With vdW-DF3-opt2, we obtain for Bi2GeTe4 (No. 166) a mean atomic volume of 32.3 Å3/atom. In the lab, it shows a volume of 29.61 Å³/atom (diffraction). With r²SCAN, we obtain for Ir2PdGe (P21/m) a mean atomic volume of 14.8 Å3/atom. With r2SCAN+U, we obtain for Ni2FeF7 (P21/c) a mean atomic volume of 11.5 Å3/atom. Calculations on YSiBO5 (P-1) with r²SCAN yield a mean atomic volume of 9.0 Å3/atom. With r²SCAN, we obtain for In2Si (P-3) a mean atomic volume of 24.2 Å3/atom. Calculations on Li2Be2MnAl2O7 (P3m1) with r2SCAN+U yield a mean atomic volume of 8.2 Å3/atom. With r²SCAN, we obtain for Na2Fe2Ru2O9 (No. 165) a mean atomic volume of 10.7 Å3/atom. With r²SCAN, we obtain for Mg6Ti8N7 (No. 166) a mean atomic volume of 13.2 Å3/atom. Calculations on SrCu2RhN3 (No. 6) with r²SCAN yield a mean atomic volume of 16.6 Å3/atom. With r2SCAN+rVV10, we obtain for AlSi5B23 (P1) a mean atomic volume of 9.7 Å3/atom. With r²SCAN, we obtain for ScTi3N5 (No. 2) a mean atomic volume of 10.9 Å3/atom. Calculations on Zn2Ga3Ge2 (R-3m) (no spin) with r²SCAN yield a mean atomic volume of 19.5 Å3/atom. With r²SCAN, we obtain for MgIn2Ga (I4/mcm) a mean atomic volume of 22.8 Å3/atom. With r²SCAN, we obtain for Co4H (No. 221) a mean atomic volume of 9.0 Å3/atom. Calculations on Fe7As16 (C2/m) with r²SCAN yield a mean atomic volume of 15.8 Å3/atom. With r2SCAN+rVV10, we obtain for PNTe (No. 2) a mean atomic volume of 20.5 Å3/atom. Calculations on Hf2GeAs3 (No. 115) with r2SCAN+rVV10 yield a mean atomic volume of 18.4 Å3/atom. With r2SCAN+rVV10, we obtain for AuSiNS (No. 61) a mean atomic volume of 16.1 Å3/atom. With r2SCAN+rVV10, we obtain for AgAsSe3 (No. 14) a mean atomic volume of 25.4 Å3/atom. Calculations on ZnNi3O4 (No. 221) with r2SCAN+U yield a mean atomic volume of 9.3 Å3/atom. With r2SCAN+U, we obtain for CuGeO3 (Pbcm) a mean atomic volume of 12.0 Å3/atom. When CuGeO3 (Pmma) is measured, the volume is 11.98 Å³/atom (diffraction). Calculations on TeSO (No. 61) with r2SCAN+rVV10 yield a mean atomic volume of 20.4 Å3/atom. Calculations on MgMn2Te3 (No. 36) with r2SCAN+rVV10 yield a mean atomic volume of 31.8 Å3/atom. With HSE06, we obtain for bismuth tungstate (No. 41) a mean atomic volume of 14.1 Å3/atom. When Bi2WO6 (Pca21) is measured, the volume is 13.55 Å³/atom (diffraction). With r²SCAN, we obtain for LiGdHfO4 (No. 57) a mean atomic volume of 13.1 Å3/atom. With r²SCAN, we obtain for Fe2Ga2Ge3 (No. 115) a mean atomic volume of 17.8 Å3/atom. With r2SCAN+rVV10, we obtain for bismuthinite (bismuth sulfide) (No. 62) (without spin polarization) a mean atomic volume of 26.8 Å3/atom. When Bi2S3 (Pnma) is measured, the volume is 24.91 Å³/atom (diffraction). With r²SCAN, we obtain for Ta3Ni2Ga (No. 227) a mean atomic volume of 14.7 Å3/atom. With r²SCAN, we obtain for SrMnO2 (No. 29) a mean atomic volume of 15.2 Å3/atom. Calculations on TaSiN3 (No. 14) with r²SCAN yield a mean atomic volume of 11.8 Å3/atom. With r²SCAN, we obtain for Pt2GaB2 (P-1) a mean atomic volume of 12.1 Å3/atom. Calculations on Cr2CoGa (No. 10) with r²SCAN yield a mean atomic volume of 12.6 Å3/atom.